DFT results

When ScIn6GaN8 [P3m1] is calculated with HSE06 hybrid DFT, the calculated E_g^dir is 1.213 eV, the hole conductivity effective mass (directional harmonic mean) is 0.424 m₀ and the 50th-percentile optical transition energy is 6.350 eV. When W4Te7S [Pm, #6] (-1.5% (001) biaxial strain) is calculated with rVV10, the V/N is 26 Å³/atom. We ran HSE06 hybrid DFT on SbGaF6 [R-3, #148] and found that its calculated energy band gap is 5.2 eV. We ran TASK on RbYBiH [R3m, #160] (constrained to the RbInBiH lattice) (remark: doubtful) and found that its hole conductivity effective mass (directional harmonic mean) is 1.587 m₀. When rock-salt YP is calculated with DFT (PBEsol), the incompressibility is 92 GPa. We ran r2SCAN meta-GGA on D019 MoCo3 [P63/mmc] (+1% biaxial strain in the (0001) plane) and found that its electronic density of states near the Fermi level (within about 0.2 eV) is 0.699 states/eV per atom, its spin polarization near the Fermi level is 21.74 % and its highest spin moment of any atom is 0.833 μ_B. When Nb8Au [I4/mmm, #139] is calculated with r²SCAN+SOC, the electronic density of states near the Fermi level (within about 0.2 eV) is 0.850 states/eV per atom. When IrCu3Al3 [R3m, #160] is calculated with HSE06 hybrid DFT, the electronic density of states near the Fermi level (within about 0.2 eV) is 0.344 states/eV per atom. We ran r2SCAN meta-GGA on Pb2Si7C [R3m] and found that its V/N is 21 Å³/atom. When ZrFeRu4 [F-43m] (on the lattice of ZrFeCo4) is calculated with r2SCAN meta-GGA, the electronic density of states near the Fermi level (within about 0.2 eV) is 0.782 states/eV per atom, the spin polarization near the Fermi level is -17.60 % and the highest spin moment of any atom is 3.163 μ_B. When IrCuS4 [P2/m] is calculated with r2SCAN meta-GGA, the E_form is -0.4 eV atom⁻¹. When TaW2 [P63/mmc, #194] is calculated with r2SCAN meta-GGA, the electronic density of states near the Fermi level (within about 0.4 eV) is 0.749 states/eV per atom. We ran SevenNet-l3i5+D3(BJ) (machine-learned potential) on Ca4PdS6 [R-3c] and found that its elastic constant C44 is 26.39 GPa, its Poisson's ratio from the Hill-averaged bulk and shear moduli is 0.314, its isotropic aggregate V_P is 5.180 km/s, its transverse wave speed c_T in a polycrystalline solid is 2.697 km/s and its Θ_D (elastic) is 327.7 K. We ran HSE06 hybrid DFT on Ba2ZnMoO6 [Fm-3m] and found that its calculated energy band gap is 3.6 eV. When MnSe [P-3m1, #164] (-2% (0001) biaxial strain) is calculated with r²SCAN+rVV10, the net magnetization is 0.0 μB/atom. When NiPS3 [C2/m, #12] (uniaxially strained by +2% along [100]) is calculated with DFT-LDA, the highest spin moment of any atom is 0.962 μ_B. As measured, unstrained NiPS3 (monoclinic layered honeycomb, C2/m) has an ordered moment of 1.05 μB (for Ni, quoted from earlier experiment). When Bi3Se3O2 [I4/mmm, #139] (under an applied pressure of 2 GPa) is calculated with rev-vdW-DF2, the V/N is 22 Å³/atom. When PbHg4S3Se2 [C2/m, #12] is calculated with PET-OMAD-S (machine-learned potential) (remark: without LO-TO splitting), the top zone-centre optical mode is 216 cm^-1. We ran DFT-LDA on Ba2SrCdTe4 [Imma, #74] (Imma site ordering, fraction of unlike pairs = 62%) (remark: doubtful: it includes the strain energy of another functional's geometry) and found that its E_form is -1.3 eV atom⁻¹. When Co6Mg3Al2Si [Immm] is calculated with HSEsol, the electronic density of states near the Fermi level (within about 0.4 eV) is 0.202 states/eV per atom. We ran mBEEF on Pt2Ni3Si4 [P3m1, #156] and found that its electronic density of states near the Fermi level (within about 0.2 eV) is 0.428 states/eV per atom. We ran HSE06 hybrid DFT on Li4Ba2SrCaP4 [C2/m, #12] (uniaxially strained by +1.5% along [100]) and found that its unit cell dimension a is 18.21 Å, its b lattice parameter is 4.394 Å, its unit-cell parameter c is 7.651 Å, its density is 3.328 g/cm^3, its nearest-neighbor distance averaged over all atoms is 2.750 Å and its smallest first-neighbour distance of lithium is 2.511 Å. When Ba2In2O5 [Ima2] (+2% uniaxial strain along [010]) is calculated with DFT (PBEsol), the electron band mass is 0.25 m₀. When Fe7Mn3 [P3m1] is calculated with SG4, the electronic density of states near the Fermi level (within about 0.2 eV) is 1.238 states/eV per atom.